Simulation summary

| crystal | symmetry | case | measured | theory | remark | mean atomic volume [A^3/atom] |
|---|---|---|---|---|---|---|
| ordered Ga0.5Al0.5N | P3m1, #156 | (0001) biaxial strain, ε = +1.5% | - | PW91 | - | 11.6 |
| Bi5SbSe4Te5 | Cm | -1.2% biaxial strain in the (001) plane | - | PBE+D3(BJ) | - | 30.6 |
| Sc4In3YN8 | Pm | -1.6% biaxial strain in the (001) plane | - | PET-MAD-S 1.6 (machine-learned potential) | - | 11.9 |
| γ-GaSe | R3m, #160 | (0001) biaxial strain, ε = +3% | unstrained GaSe (P63/mmc): volume 24.24 Å³/atom (diffraction) | rVV10 | - | 26.6 |
| Bi2Sb2S3Te3 | Cm, #8 | - | - | PET-OMat-S+D3(BJ) (machine-learned potential) | - | 29.1 |
| TiW7 | P2/m, #10 | - | - | r2SCAN | - | 15.9 |
| Ba2ZrTiO6 | Amm2, #38 | (100) biaxial strain, ε = -1% | - | rigid-ion Morse (force field) | doubtful | 13.7 |
| TaN | P-62m | -1.6% uniaxial strain along [0001] | unstrained TaN (P-62m): volume 11.34 Å³/atom (diffraction) | MACE-MPA-0 (machine-learned potential) | - | 11.1 |
| 8H-SiC | P63mc | +3% biaxial strain in the (10-10) plane | unstrained SiC (8-layer polytype, P63mc): volume 10.34 Å³/atom (diffraction) | PBEsol | - | 10.9 |
| rhombohedral Ni3S2 | - | - | volume 13.60 Å³/atom (diffraction) | TPSS | - | 13.2 |
| ordered CsCl0.6Br0.4 | Cmmm, #65 | - | - | vdW-DF-cx | - | 35.5 |
| BaSrTiSnO6 | Pmmm, #47 | P = 7.5 GPa | - | r2SCAN | - | 12.6 |
| ordered SnS1.5Se0.5 | P3m1, #156 | (0001) biaxial strain, ε = -3.6% | - | PBE+D3(BJ) | - | 22.3 |
| RuPtPdNi | Pmmm, #47 | - | - | vdW-DF-cx | - | 13.5 |
| ordered Sc0.5Al0.5N | C2/m, #12 | (001) biaxial strain, ε = +2% | - | PBEsol | - | 10.1 |
| K2MnGe2O6 | C2221, #20 | - | - | PBE+U | - | 16.9 |
| Na6SbBi | P-6m2 | - | - | r2SCAN | - | 29.9 |
| Sm2Y2ZrFe25 | Cmmm, #65 | - | - | PBE | - | 14.2 |
| SnSb2O4 | R-3m | at 0.5 GPa | - | PBE+D3(BJ) | - | 15.8 |
| IrNiGeSi | P4mm, #99 | - | - | PBE | - | 13.7 |
| Ti2Ag | I4/mmm | at 1.5 GPa | - | LDA | - | 15.9 |
| CoPt2NiSi4 | Pm, #6 | - | - | PBE | - | 13.7 |
| WReSe4 | P-6m2, #187 | - | - | PBE+D3(BJ) | - | 19.6 |
| ordered Ge0.625Si0.375 | P3m1, #156 | uniaxial strain ∥ [11-20]: -2.4% | - | Tersoff (force field) | - | 21.3 |